Crystal	Space group	Case	Method	Remark	Result	experiment
CSiW2	P4/mmm	-	DFT (PBE)	-	lowest Γ-point phonon frequency excluding acoustic modes (imaginary reported as negative) -145.6 cm⁻¹	-
AsGaInP	C2	ordered C2 structure	MACE-MPA-0 (machine-learned potential)	-	energy relative to the I212121 ordering 2.016 meV per atom	-
TaNb2P3	Immm	-	DFT-LDA	-	ΔHf -0.6 eV per atom	-
B5InN4P2	P3m1	constrained to the GaB5N4P2 lattice	DFT-LDA	-	electronic DOS in a window of about ±0.4 eV centered on the Fermi energy 0.296 states/eV per atom	-
Al2Cu	C2/m	biaxial ε∥ = +1%, (001) plane	rSCAN	-	electronic DOS in a window of about ±0.2 eV centered on the Fermi energy 0.262 states/eV per atom	-
Mg4O8SiSn	P3m1	constrained to the Mg4GeSiO8 lattice	DFT (PBE)	-	hole effective mass (harmonic mean over directions) 2.866 mₑ	-
B2Fe3Ni	Fmm2	-	DFT-LDA	-	magnetic moment 0.9 Bohr magnetons per atom	-
ordered AlSe0.5S0.5	-	sheet, in-plane εxx = εyy = +2%	HSE06@PBE	-	theoretical band gap Eg 2.7 eV	-
MnVZr	Imma	under uniaxial strain of +0.75% in the [010] direction	DFT (PBE)	-	electronic DOS in a window of about ±0.2 eV centered on the Fermi energy 0.853 states/eV per atom; strain energy Es 0.368 meV per atom; stress along the uniaxial loading direction (positive for tension) 1.084 GPa	-
Ge6Pb2Si3Sn	P31m	biaxial ε∥ = -0.8%, (0001) plane	MS2	-	strain energy Es 1.513 meV per atom; ⟨σ∥⟩ (tension positive) -1.184 GPa	-
Ag2La	Imma	constrained to the LaZn2 lattice	DFT (PBEsol)	-	theoretical band gap Eg 0.0 eV	-
germanium diselenide	-	sheet, in-plane εxx = εyy = +0.8%	r2SCAN meta-GGA	-	strain energy Es 1.495 meV per atom; average in-plane stress σ2D (+ tensile, − compressive) 0.835 N/m	-
Pb3Ge3WO12	R3	-2% biaxial strain in the (0001) plane	DFT (PBEsol)	-	mean atomic volume 17 Å^3/atom	-
α-iron	-	-	DFT (PBE)	-	electronic DOS in a window of about ±0.2 eV centered on the Fermi energy 0.966 states/eV per atom; average band velocity magnitude at EF 3.966 10⁵ m/s; spin polarization ratio near the Fermi energy 45.80 %; largest local spin magnetic moment μ_spin 2.201 Bohr magnetons; isotropically averaged Drude plasma energy 6.700 eV; orientationally averaged ρλ figure of merit 5.421 10⁻¹⁶ Ω m²	ordered moment 2.2 μB (for Fe, neutron scattering), plasma energy 4.09 eV (Drude fit by eye to infrared optical constants)
ScTaO4	Pc	+2% biaxial strain in the (010) plane	DFT (PBEsol)	-	strain energy Es 6.395 meV per atom; ⟨σ∥⟩ (tension positive) 4.860 GPa	-
Ba2O6SnTi	P4/mmm	under uniaxial strain of +2% in the [001] direction	HSE06 hybrid DFT	-	theoretical smallest direct gap 4.258 eV	-
Hg8S3Se3Te2	P3m1	-	PET-OMat-S (machine-learned potential)	-	ΔHf -0.1 eV per atom	-
Mg2ZnO3	I4/mmm	-0.8% biaxial strain in the (001) plane	SevenNet-0 (machine-learned potential)	-	strain energy Es 1.036 meV per atom; ⟨σ∥⟩ (tension positive) -2.147 GPa	-
AlGa4InP6	R3	-	DFT (PBEsol)	doubtful	static dielectric constant ε0 12	-
BaMgTa2N4	I-4m2	on the lattice of SrMgTa2N4	DFT (PBE)	-	electronic DOS in a window of about ±0.2 eV centered on the Fermi energy 0.324 states/eV per atom	-
Au3Mg	P63/mmc	-	DFT (PBEsol)	doubtful	electronic density of states at the Fermi level N(EF) 0.250 states/eV per atom	-
Ba2NbO6Ru	Fm-3m	-	DFT (PBE)	-	magnetic moment 0.1 Bohr magnetons per atom	-
Se7Te2	P1	-	PET-OMAD-S (machine-learned potential)	-	compression modulus 30 GPa	-
MnNa6Te4	P63mc	collinear AFM, moments changing sign from one (0001) plane to the next	DFT (PBEsol)	-	lattice parameter along the a axis 9.987 Å; c 7.574 Å; theoretical density 3.570 g/cm³; average nearest-neighbour interatomic distance 2.910 Å	MnNa6Te4 (P63mc): a = 10.14, c = 7.748 Å (diffraction)